Calculated properties

OsSnPb intermetallic in #46 | PBEsol+SOC | electronic DOS in a window of about ±0.2 eV centered on the Fermi energy: 0.792 states/eV per atom
COTe in R3m | rVV10 | elastic tensor component C<sub>13</sub>: 2.83 GPa | elastic tensor component C<sub>33</sub>: 43.47 GPa | elastic tensor component C<sub>44</sub>: 3.54 GPa | Poisson's ratio (Voigt–Reuss–Hill average): 0.265
scandium niobate in #65 | HSE06 hybrid DFT | average electron effective mass: 0.85 m_0
InGaAl4As4P2 in No. 8 | MACE-MPA-0+D3(BJ) (machine-learned potential) | bulk modulus K: 85 GPa
CaFeOS in #36 | PBEsol+DMFT | max. long-lived d moment (PM state): 3.791 Bohr magnetons | maximum instantaneous local moment of a d shell: 3.821 Bohr magnetons
cubic rubidium tantalate | r2SCAN0 | calculated bandgap: 4.45 eV
BaCF in C2/m, +1.5% shear strain between [100] and [010] | BLYP+D3 (remark: doubtful) | average electron effective mass: 0.90 m_0
Pd<sub>7</sub>Ni intermetallic in #225, no spin | mBEEF | electronic DOS in a window of about ±0.4 eV centered on the Fermi energy: 1.758 states/eV per atom
BaLaTe<sub>2</sub>F in #129 | r2SCAN meta-GGA | formation energy per atom: -2.58 eV per atom
full-Heusler ZrCo<sub>2</sub>Sn | GGA-PBEsol | a-axis lattice constant: 6.202 angstrom | ρ: 9.127 g/cm³ | avg. NN distance r<sub>NN</sub>: 2.686 angstrom; vs experiment: a = 6.246 Å (polycrystal, powder XRD), density = 8.99 g/cm³ (AlCu2Mn type, X-ray density)
YIrAl intermetallic in #189, on the lattice of UIrAl | r2SCAN meta-GGA | electronic DOS in a window of about ±0.2 eV centered on the Fermi energy: 0.739 states/eV per atom
SrY2S3 in P-3m1, P3m1 order with 33% unlike pairs | HSEsol (remark: doubtful: it includes the strain energy of another functional's geometry) | energy relative to the P-3m1 ordering with 33% unlike pairs: 4.052 meV/atom
Zn4InAlO7 in P63/mmc | MACE-MPA-0 (machine-learned potential) | G<sub>VRH</sub>: 50.16 GPa | Young's modulus (Voigt–Reuss–Hill average): 134.8 GPa | elastic tensor component C<sub>11</sub>: 210.8 GPa | elastic tensor component C<sub>12</sub>: 114.8 GPa | elastic tensor component C<sub>13</sub>: 100.2 GPa | elastic tensor component C<sub>33</sub>: 244.2 GPa
kyanite (Al<sub>2</sub>SiO<sub>5</sub>), -1.2% biaxial strain in the (100) plane | HSE06 hybrid DFT | calculated bandgap: 7.89 eV; vs experiment: unstrained Al2SiO5 (kyanite, P-1): band gap = 9.4 eV (300 K, normal-incidence specular reflectance)
Ga<sub>4</sub>B<sub>2</sub>N<sub>4</sub>AsP in #8 | B1WC | calculated direct band gap: 2.010 eV
sodium aurate in #12 | r2SCAN meta-GGA | formation energy per atom: -0.93 eV per atom
ilmenite-type zinc metagermanate, +1.5% shear strain between [1-100] and [0001] | r2SCAN meta-GGA (remark: doubtful) | directional harmonic mean hole mass ⟨1/m<sub>h</sub>*⟩⁻¹: 2.191 m_0
Sr<sub>2</sub>TeSe<sub>2</sub> in #139 | WC | calculated bandgap: 0.61 eV
C<sub>7</sub>H<sub>7</sub>N<sub>5</sub>O<sub>2</sub>S in #2 | rVV10 | volume: 10.4 A^3/atom; vs experiment: volume = 10.99 Å³/atom (296 K, diffraction)
RaSb<sub>2</sub>O<sub>6</sub> in #162 | GGA-PBEsol | lowest zone-center optical phonon frequency (negative if imaginary): 76.63 cm-1 | mean clamped-ion dielectric constant: 3.488 | long-wavelength index of refraction (isotropic average): 1.868 | extraordinary minus ordinary refractive index: -0.132
Ag<sub>3</sub>Cd<sub>2</sub>PO<sub>6</sub> in #12 | HSE06 hybrid DFT | calculated bandgap: 1.63 eV
Y<sub>3</sub>Pd<sub>2</sub>Ga<sub>7</sub> intermetallic in #166 | MACE-MPA-0 (machine-learned potential) (remark: without LO-TO splitting) | highest phonon wavenumber at q = 0 (without LO–TO splitting): 223 cm-1
C<sub>6</sub>H<sub>5</sub>FN<sub>2</sub> in #2, at 4 GPa | DSH | calculated direct band gap: 5.874 eV
Mg<sub>2</sub>Hg<sub>6</sub>S<sub>5</sub>Se<sub>3</sub> in #156, -2.4% biaxial strain in the (11-20) plane | BEEF-vdW | strain energy per atom: 5.857 meV/atom | average in-plane stress (tensile positive): -1.361 GPa